{"formula": "VBGe2", "sg": "R3m", "xc": "PBE", "calculated band gap [eV]": 0.0}
{"formula": "PbBrI", "sg": "P3m1, #156", "case": "+0.8% (0001) biaxial strain", "xc": "rev-vdW-DF2", "remark": "without LO-TO splitting", "highest zone-center phonon frequency [cm⁻¹]": 114}
{"formula": "B2 NiMn", "case": "pressurized to 8 GPa", "xc": "MEAM (force field)", "volume [Å³ per atom]": 11, "lab value": "NiMn (Pm-3m) at ambient pressure: volume 13.23 Å³/atom (diffraction)"}
{"formula": "SnSi7", "sg": "Pm, #6", "xc": "PBE", "mean distance from the Sn site to its 4 nearest neighbours [Å]": 2.558}
{"formula": "MgCdZn2O4", "sg": "Pm, #6", "case": "[100], [010] shear strain component = +1.5%", "xc": "r2SCAN", "mean electron effective mass [electron masses]": 0.22}
{"formula": "Al4P3As", "sg": "Pmm2, #25", "xc": "HSE06@PBE", "calculated band gap [eV]": 2.0}
{"formula": "CdSnO3 (cadmium metastannate)", "sg": "R32, #155", "case": "+1.6% (11-20) biaxial strain", "xc": "PBE", "remark": "doubtful", "hole mass (harmonic mean over directions) [m_e]": 1.570}
{"formula": "LaNbO4 (lanthanum niobate)", "sg": "P-4m2, #115", "xc": "r2SCAN", "density [g/cm³]": 6.506, "mean distance to the nearest neighbour [Å]": 2.154, "lattice constant a [Å]": 3.619, "lattice constant c [Å]": 5.764, "mean distance from the La site to its 4 nearest neighbours [Å]": 2.285, "lab value": "LaNbO4 (monoclinic, C2/c): density 5.906 g/cm³ (powder, X-ray density, XRD unit cell)"}
{"formula": "Sn2ZrNbO6", "sg": "R3m, #160", "xc": "MACE-MPA-0 (machine-learned potential)", "elastic constant C44 [GPa]": 16.03}
{"formula": "C40 tantalum disilicide", "case": "-1.5% (11-20) biaxial strain", "xc": "PBEsol", "volume [Å³ per atom]": 14, "lab value": "unstrained TaSi2 (P6422): volume 14.47 Å³/atom (diffraction)"}
{"formula": "Hf2CGe", "sg": "Imm2, #44", "case": "cell parameters taken from Hf2CSi", "xc": "LDA", "density of states within about 0.2 eV of the Fermi level [states/eV per atom]": 0.687, "mean Fermi velocity [10⁵ m/s]": 3.413}
{"formula": "Ag4In7Sb", "sg": "R3m, #160", "xc": "rSCAN", "remark": "doubtful: it includes the strain energy of another functional's geometry", "formation energy [eV per atom]": 0.0}
{"formula": "GaAlS3", "sg": "R-3c, #167", "xc": "PBEsol", "hole mass (harmonic mean over directions) [m_e]": 0.352}
{"formula": "FePt2Ni", "sg": "Cmmm", "xc": "PBE", "net magnetic moment [μB per atom]": 0.0}
{"formula": "Ga4AlSb5", "sg": "I-4", "xc": "PBEsol", "formation energy [eV per atom]": -0.1}
{"formula": "LuTaO4 (lutetium tantalate)", "sg": "P-4m2, #115", "xc": "PBE", "hole mass (harmonic mean over directions) [m_e]": 1.380}